Simulation summary

Formula & Space group & System & observed & Theory & Remark & Result \\
\hline
monoclinic ordered Ge₀.₅₆₂₅Si₀.₄₃₇₅ & Cm, No. 8 & Al_Ge center (site 8 of 9), 1 of 18 replaced & - & HSE06 hybrid DFT & - & calculated widest gap in the density of states around E_F 0.845 eV; calculated gap between the highest occupied and lowest unoccupied levels 0.000 eV \\
cubic BeTe & F-43m, No. 216 & - & band gap 2.8 eV & r2SCAN meta-GGA & - & calculated widest gap in the density of states around E_F 2.375 eV; calculated gap between the highest occupied and lowest unoccupied levels 2.375 eV \\
YAP (YAlO₃) & - & - & - & DSH & - & calculated widest gap in the density of states around E_F 8.938 eV; calculated gap between the highest occupied and lowest unoccupied levels 8.938 eV \\
Mg2Cd3ZnTe6 & Cm & Li substituting for Mg (site 1 of 2), 25% Li & - & WC & doubtful: the k-mesh, or the interpolation on it, may be too coarse & calculated widest gap in the density of states around E_F 1.133 eV \\
monoclinic RbGeFBr₂ & P2₁/m, No. 11 & - & - & HSE06 hybrid DFT & - & calculated widest gap in the density of states around E_F 4.448 eV; calculated gap between the highest occupied and lowest unoccupied levels 4.448 eV \\
tetragonal Mg₂CdZnO₄ & P-4m2, No. 115 & Ag_Zn center, 1 of 8 replaced & - & HSE06 hybrid DFT & doubtful & calculated widest gap in the density of states around E_F 1.404 eV \\
monoclinic Pb₃SSe₂ & P2₁/m, No. 11 & V_Se⁰ center (site 1 of 2), 24-atom host supercell & - & HSE06 hybrid DFT & - & calculated widest gap in the density of states around E_F 0.396 eV; calculated gap between the highest occupied and lowest unoccupied levels 0.396 eV \\
triclinic Pb₃CdSSe₃ & P1, No. 1 & Cd_Pb⁰ center (site 1 of 3), 32-atom host supercell & - & r2SCAN meta-GGA & - & calculated widest gap in the density of states around E_F 1.234 eV; calculated gap between the highest occupied and lowest unoccupied levels 1.234 eV \\
wurtzite-derived Mg₂PN₃ & - & Ir_Mg center, 1 of 12 replaced & undoped Mg2PN3 (Cmc21): optical gap 5.0 eV (at an unstated temperature, by diffuse reflectance spectroscopy) & r2SCAN meta-GGA & - & calculated widest gap in the density of states around E_F 1.235 eV; calculated gap between the highest occupied and lowest unoccupied levels 1.235 eV \\
orthorhombic BaCaZnS₃ & Cmcm, No. 63 & Cd_Zn center, 1 of 6 replaced & - & r2SCAN meta-GGA & - & calculated widest gap in the density of states around E_F 2.578 eV; calculated gap between the highest occupied and lowest unoccupied levels 2.578 eV \\
dreyerite (BiVO₄) & - & - & - & LC-ωPBE & - & calculated widest gap in the density of states around E_F 8.606 eV; calculated gap between the highest occupied and lowest unoccupied levels 8.606 eV \\
tetragonal MnRh₂S₄ & I4₁/amd, No. 141 & - & - & DD-r²SCANH & - & calculated widest gap in the density of states around E_F 1.279 eV; calculated gap between the highest occupied and lowest unoccupied levels 1.279 eV; maximum spin magnetic moment on a single atom 4.244 Bohr magnetons \\
SrZrTeO6 & P312 & Ti substituting for Zr, 1 in 6 & - & HSE06 hybrid DFT & - & calculated widest gap in the density of states around E_F 4.416 eV; calculated gap between the highest occupied and lowest unoccupied levels 4.416 eV \\
alpha-Gd₂S₃ & - & - & Gd2S3 (phase not stated): band gap 2.55 eV & HSE06 hybrid DFT & - & calculated widest gap in the density of states around E_F 1.159 eV; calculated gap between the highest occupied and lowest unoccupied levels 1.159 eV; maximum spin magnetic moment on a single atom 7.015 Bohr magnetons \\
trigonal InAl₂P₃ & P3m1, No. 156 & - & - & HSE06 hybrid DFT & - & calculated widest gap in the density of states around E_F 1.952 eV; calculated gap between the highest occupied and lowest unoccupied levels 1.952 eV \\
rhombohedral Mg₄Zn₃O₇ & R3, No. 146 & Ga_Zn center, 1 of 6 replaced & - & HSE06 hybrid DFT & - & calculated widest gap in the density of states around E_F 3.802 eV; calculated gap between the highest occupied and lowest unoccupied levels 0.000 eV \\